compound, space group, system, functional, remark, result, experimental value
SrAu5, P6/mmm, -0.75% uniaxial strain along [0001], GGA-PBE, -, electronic DOS in a window of about ±0.2 eV centered on the Fermi energy 0.368 states/eV per atom; strain energy E_s 0.540 meV atom⁻¹; stress along the uniaxial loading direction (positive for tension) -0.727 GPa, -
rock salt NbN, -, -, SevenNet-l3i5 (machine-learned potential), -, longitudinal sound velocity v_l (polycrystalline) 6.763 km/s; polycrystalline transverse sound velocity 2.487 km/s; Debye characteristic temperature from elastic data 377.6 K, "Debye temperature = 363 K (calorimetric, heat capacity); NbN (hexagonal epsilon-NbN, P63/mmc): longitudinal speed of sound = 8.77 km/s (ceramic, 300 K, ultrasonic interferometry), transverse speed of sound = 4.91 km/s (ceramic, 300 K, ultrasonic interferometry)"
rhombohedral Ge2Si3, "R3m, no. 160", +2.4% biaxial strain in the (0001) plane, GFN1-xTB (tight binding), -, calculated minimum direct band gap 0.678 eV, -
Mo2S3Se, -, sheet, PBE0@PBE, -, calculated minimum direct band gap 2.893 eV, -
monoclinic Mn2PbSn2O8, "C2, no. 5", -, PBE+U, -, largest atomic spin magnetic moment 2.100 Bohr magnetons, -
hexagonal FeTe, -, -, GGA-PBEsol, -, magnetic moment per atom 0.75 μB per atom, -
PbSe, Cmcm, -, LDA, -, cell volume per atom 26.6 Å^3/atom, "PbSe (Fm-3m): volume = 28.45 Å³/atom (120 K, diffraction)"
Ag2AuAsCl6, Fm-3m, -, GGA-PBEsol, -, E_f -0.14 eV per atom, -
trigonal GeSi3, "P3m1, no. 156", -1% biaxial strain in the (10-10) plane, GFN1-xTB (tight binding), without LO-TO splitting, highest optical phonon frequency at Γ 456 1/cm, "Si0.75Ge0.25 (diamond-type random alloy, Fd-3m): highest zone-centre phonon = 502 cm⁻¹ (film, 300 K, Raman scattering)"
rhombohedral LiTi2Ni6O13, "R-3, no. 148", -, PBE+U, -, E_f -1.70 eV per atom, -
CrB-type SrSi, -, +1.2% biaxial strain in the (100) plane, GGA-PBE, -, lattice parameter a 4.776 Å; b-axis lattice constant 11.53 Å; lattice constant c 4.096 Å; calculated density 3.409 g/cm3; average distance from each atom to its closest neighbor 2.889 Å; shortest Sr–neighbor distance in the first coordination shell 3.264 Å, "SrSi (Cmcm): a = 4.83, b = 11.33, c = 4.04 Å (diffraction, on the paper's own axes); unstrained SrSi (CrB type (CaSi isotype), Cmcm): density = 3.39 g/cm³ (single crystal)"
cubic Te, "Pm-3m, no. 221", -3% uniaxial strain along [110], r²SCAN, -, cell volume per atom 32.2 Å^3/atom, unstrained Te (P3121): volume = 34.00 Å³/atom (diffraction)
monoclinic Ge2Si, "C2/m, no. 12", -, GGA-PBEsol, -, lattice parameter a 13.12 Å; b-axis lattice constant 3.963 Å; lattice constant c 5.594 Å; calculated density 4.375 g/cm3; average distance from each atom to its closest neighbor 2.390 Å; angle between the a and c axes of the conventional cell 115.2 °, -
HfTiW4, F-43m, -, GGA-PBE, -, cell volume per atom 17.9 Å^3/atom, -
Na3Hg, Fm-3m, at 3 GPa, PET-OMat-S (machine-learned potential), -, cell volume per atom 24.6 Å^3/atom, -
GeBi2Te4, -, "sheet, +0.5% uniaxial strain in its plane, at right angles to a shortest lattice vector", revPBE, -, calculated minimum direct band gap 0.583 eV, -